Simulation summary

formula & space group & system & functional & calculated smallest direct gap [eV] & experiment \\
\hline
Al$_2$O$_3$ (100) surface & #60 & 14.2 Å film & HSE06 & 5.694 & bulk Al2O3 (sapphire, R-3c): band gap = 9.0 eV (300 K) \\
wurtzite InP (11$\bar{2}$0) surface & #186 & 4.1 Å film & GLLB-SC & 3.517 & InP (P63mc): band gap = 1.42 eV (nanostructure, 300 K, photoluminescence) \\